[r2SCANh] triclinic chromium titanium oxide CrTi2O5 (P-1, No. 2): Eg (r2SCANh) = 1.11 eV, r²SCANh direct–fundamental gap difference = 0.00 eV
[r2SCANh] BiCoO3 (Pnma): Eg (r2SCANh) = 1.60 eV, r²SCANh direct–fundamental gap difference = 0.03 eV [expt.: BiCoO3 (tetragonal perovskite, P4mm): band gap = 1.7 eV (powder, soft X-ray emission and absorption)]
[r2SCANh] columbite MnNb2O6: Eg (r2SCANh) = 3.04 eV, r²SCANh direct–fundamental gap difference = 0.03 eV
[r2SCANh] monoclinic LaO6RuSrZn (Pc, No. 7): Eg (r2SCANh) = 2.50 eV, r²SCANh direct–fundamental gap difference = 0.02 eV
[r2SCANh] tetragonal bismuth nickel oxide Bi2NiO6 (P42/mnm, No. 136): Eg (r2SCANh) = 0.41 eV, r²SCANh direct–fundamental gap difference = 0.00 eV
[r2SCANh] γ-Ni2O4Si: Eg (r2SCANh) = 4.30 eV, r²SCANh direct–fundamental gap difference = 0.03 eV
[r2SCANh] normal spinel CoGa2O4: Eg (r2SCANh) = 2.90 eV, r²SCANh direct–fundamental gap difference = 0.26 eV [expt.: band gap = 3.55 eV (spinel)]
[r2SCANh] LiNiSbO4 (P4122): Eg (r2SCANh) = 3.37 eV, r²SCANh direct–fundamental gap difference = 0.00 eV
[r2SCANh] ferropseudobrookite (FeO5Ti2): Eg (r2SCANh) = 1.36 eV, r²SCANh direct–fundamental gap difference = 0.05 eV
[r2SCANh] monoclinic Ba2CoO7Si2: Eg (r2SCANh) = 4.03 eV, r²SCANh direct–fundamental gap difference = 0.00 eV
[r2SCANh] rhombohedral molybdenum oxide Mo2O3 (R-3c, No. 167): Eg (r2SCANh) = 2.64 eV, r²SCANh direct–fundamental gap difference = 0.07 eV
[r2SCANh] monoclinic chromium fluoride CrF4 (C2/c, No. 15): Eg (r2SCANh) = 2.53 eV, r²SCANh direct–fundamental gap difference = 0.02 eV
[r2SCANh] CoCrO4 (Cmcm): Eg (r2SCANh) = 2.08 eV, r²SCANh direct–fundamental gap difference = 0.00 eV
[r2SCANh] monoclinic O3V2: Eg (r2SCANh) = 1.43 eV, r²SCANh direct–fundamental gap difference = 0.10 eV [expt.: band gap = 0.75 eV (monoclinic, antiferromagnetic insulator, single crystal, optical conductivity)]
[r2SCANh] orthorhombic strontium copper oxide Sr2CuO3 (Immm, No. 71): Eg (r2SCANh) = 2.59 eV, r²SCANh direct–fundamental gap difference = 0.10 eV [expt.: band gap = 1.5 eV (single-chain cuprate)]